Calculated properties

compound & symmetry & case & functional & remark & result & measured \\
\hline
Ba$_{4}$Au$_{3}$Ge$_{20}$ & Pm-3n, #223 & - & r²SCAN & - & formation energy -0.36 eV per atom & - \\
Cs2ZnGe3S8 & P21/c & - & PBEsol & it relaxed far from the starting structure & unit-cell edge length a 7.233 Å; cell length b 16.845 Å; c-axis lattice parameter 15.108 Å; β 122.50 degrees & - \\
monoclinic lanthanum phosphate & - & - & BEEF-vdW, with its ensemble's spread & - & formation energy -3.05 eV per atom & formation enthalpy = -3.3036 eV/atom (monoclinic, 298 K) \\
rock-salt rubidium bromide & - & - & PBE+D3 & - & formation energy -1.80 eV per atom & formation enthalpy = -389.2 kJ/mol (298 K) \\
full-Heusler Mn$_{2}$VGa & - & - & AM05 & - & net magnetic moment μ 0.48 μB per atom & saturation moment per atom = 0.415 μB (L2_1) \\
Rh2FeSn & I4/mmm & - & RPBE & - & mean atomic volume 15.6 A^3/atom & - \\
wurtzite zinc oxide & - & - & PBE & - & longitudinal sound velocity 5.81 km/s; transverse sound velocity v$_{t}$ 2.76 km/s; Debye temperature (Θ$_{D}$) 400 K & longitudinal speed of sound = 6.4 km/s (300 K), transverse speed of sound = 2.86 km/s (298 K), Debye temperature = 416 K (wurtzite, extrapolated to 0 K) \\
pyrite-type nickel diselenide & - & - & BEEF-vdW & - & unit-cell edge length a 6.017 Å & a = 5.96 Å (pyrite) \\
LiBaF3 & Pm-3m & - & PBE & of the electrons alone, at long wavelengths & refraction index 1.61; refractive index anisotropy (Δn) 0.000 & refractive index = 1.5 (at 589 nm) \\
orthorhombic antimony triselenide & Pnma, #62 & - & BLYP & it relaxed far from the starting structure & ε$_{inf}$ 7.57 & electronic permittivity = 13.7 (in the basal plane) \\
B2 HfRh & - & - & r2SCAN0 & - & local spin moment on Rh 0.91 μ_B & - \\
argyrodite-type Ag$_{7}$AsS$_{6}$ & - & - & HSE06+D3 & - & calculated E$_{g}$ (direct) 1.56 eV & - \\
hexagonal nickel(II) sulfide & - & - & r2SCAN0 & - & unit-cell edge length a 3.492 Å; c-axis lattice parameter 5.598 Å & a = 3.439, c = 5.351 Å (α, NiAs type, 298 K) \\
MgCu2-type ZrFe$_{2}$ & - & - & BLYP & - & bulk modulus 139 GPa & bulk modulus = 129 GPa (polycrystal, sound velocities) \\
trirutile nickel tantalate & - & - & revPBE & - & unit-cell edge length a 4.816 Å; c-axis lattice parameter 9.150 Å & a = 4.722, c = 9.15 Å (trirutile) \\
NiSO4·H2O & C2/c & - & rVV10 & - & unit-cell edge length a 6.830 Å; cell length b 7.680 Å; c-axis lattice parameter 7.455 Å; β 117.17 degrees & a = 6.829, b = 7.605, c = 7.463 Å (monoclinic kieserite type (alpha), single crystal, 293 K, C2/c setting, single-crystal XRD, on the paper's own axes) \\
reedmergnerite (NaSi$_{3}$BO$_{8}$) & - & - & HSE06 & - & formation energy -2.76 eV per atom & - \\
SrTa2O6 & Pnma & on the r2SCAN structure & QSGW with the vertex & - & calculated band gap E$_{g}$ 6.29 eV & band gap = 4.4 eV (orthorhombic) \\
alpha-gallium nitride & - & - & r2SCAN0 & - & polycrystalline shear modulus G 123 GPa; isotropic modulus of elasticity E 309 GPa; isotropic Poisson's ratio 0.259; C11 392 GPa; C12 145 GPa; C13 106 GPa & shear modulus = 121 GPa (wurtzite, single crystal, indentation), Young's modulus = 294 GPa, Poisson's ratio = 0.23 (biaxial strain, survey of literature data, x-ray lattice strain), C11 = 390 GPa (298 K), C12 = 145 GPa (single crystal, 300 K), C13 = 106 GPa (wurtzite) \\
T′-neodymium cuprate & - & - & HSEsol & the highest polar mode's & transverse optical phonon frequency at the Γ point 531 cm^-1 & - \\
KEuPSe4 & P21/m & - & B3LYP & - & calculated band gap E$_{g}$ 2.15 eV & band gap = 1.88 eV \\
Ni$_{3}$Sn$_{4}$ & C2/m, #12 & - & HSE06 & - & C33 182 GPa; C44 76.9 GPa; C66 54.1 GPa & - \\
pyrochlore Y2Ti2O7 & Fd-3m & - & vdW-DF-cx & - & C33 349 GPa; C44 102 GPa; C66 102 GPa & C44 = 97.18 GPa (single crystal, resonant ultrasound spectroscopy) \\
BaY$_{2}$ZnO$_{5}$ & Pnma, #62 & - & r2SCAN+rVV10 & - & unit-cell edge length a 12.290 Å; cell length b 5.693 Å; c-axis lattice parameter 7.041 Å & a = 7.07, b = 12.337, c = 5.709 Å (orthorhombic green phase (BaY2CuO5 type), (Pbnm setting, x-ray powder Rietveld refinement, on the paper's own axes) \\
BeAlSiO$_{4}$(OH) & P2$_{1}$/c, #14 & - & LDA & - & static dielectric constant κ 6.7 & static permittivity = 6.64 (a mean over directions, by parallel-plate capacitance, on a single crystal) \\
C40 tantalum disilicide & - & - & revPBE+D3 & - & mean atomic volume 13.9 A^3/atom & volume = 14.47 Å³/atom (diffraction) \\
rock-salt KCl & Fm-3m & - & r²SCAN & - & longitudinal sound velocity 4.07 km/s; Debye temperature (Θ$_{D}$) 234 K & longitudinal speed of sound = 4.09 km/s, Debye temperature = 233 K (calorimetric, near 0 K, from T^3 law) \\
zinc-blende silver iodide & - & using the r2SCAN-rVV10 relaxed structure & r²SCAN & - & ε$_{inf}$ 4.71 & electronic permittivity = 4.9 (zincblende) \\
manganese aluminate spinel & - & - & PBE+U & - & bulk modulus 178 GPa & bulk modulus = 200 GPa (single crystal, Brillouin scattering) \\
L21 Ni$_{2}$TiSn & - & - & optB86b-vdW & - & net magnetic moment μ 0.00 μB per atom & - \\
rock-salt strontium telluride & Fm-3m, #225 & using the r2SCAN-rVV10 relaxed structure & G₀W₀@HSE06 & - & calculated E$_{g}$ (direct) 4.19 eV & smallest direct gap = 3.6 eV (optical spectroscopy) \\
La$_{3}$Ni & Pnma, #62 & - & r2SCAN+rVV10 & - & cohesive energy per atom 4.56 eV per atom & - \\